Computed values

Q: What does PBEsol+D3(BJ) give for a (11-20)-oriented ordered Cd0.5Hg0.5Te surface [P3m1, No. 156] (6.9 Å thin film)?
A: The electron affinity is 3.62 eV.

Q: What does HSE06@PBE give for a (0001)-oriented beta-Ge3N4 surface (4.6 Å thin film)?
A: The electron affinity is 5.47 eV.

Task: estimate the rev-vdW-DF2 result for a nanosheet of WTeSe [C2/m, No. 12] (2-layer-thick film).
Answer: electron affinity 3.66 eV

Q: What does PBE+D3(BJ) give for a nanosheet of W2MoS5Se [Cm, No. 8] (2-layer-thick film) (remark: doubtful)?
A: The electron affinity is 4.22 eV.

Q: What does DFT-HSE06 give for a nanosheet of ZrTiSeS5 [Pm, No. 6] (2-layer-thick film) (remark: doubtful: the run may have ended in a false, metastable or unconverged electronic or spin state)?
A: The electron affinity is 5.41 eV.

Q: What does DFT (LDA) give for a nanosheet of Bi5SbSe9?
A: The electron affinity is 5.26 eV.

Q: What does BLYP give for a (010)-oriented In2GaAlP4 surface [Cm, No. 8] (10.0 Å thin film)?
A: The electron affinity is 3.88 eV.

Q: What does DFT-PBEsol give for a (100)-oriented Ag2Tl2AsCl surface [Pmn21, No. 31] (4.6 Å thin film)?
A: The electron affinity is 3.41 eV.

Q: What does AM05 give for a (11-20)-oriented In2NAs surface [P3m1, No. 156] (3.9 Å thin film)?
A: The electron affinity is 3.39 eV.

Task: estimate the DFT-PBEsol result for a (111)-oriented α-Sn surface (hydrogen-terminated film, 11.3 Å thick).
Answer: electron affinity 4.50 eV

Task: estimate the DFT (LDA) result for a (010)-oriented ordered Sc0.5Al0.5N surface [Pna21, No. 33] (6.8 Å thin film).
Answer: electron affinity 2.04 eV

Q: What does DFT-PBE give for a (110)-oriented zinc-blende ZnSe surface (5.9 Å thin film)?
A: The electron affinity is 3.65 eV.
When it is measured, the electron affinity is 4.12 eV ((110) face, photoemission ionisation energy minus band gap).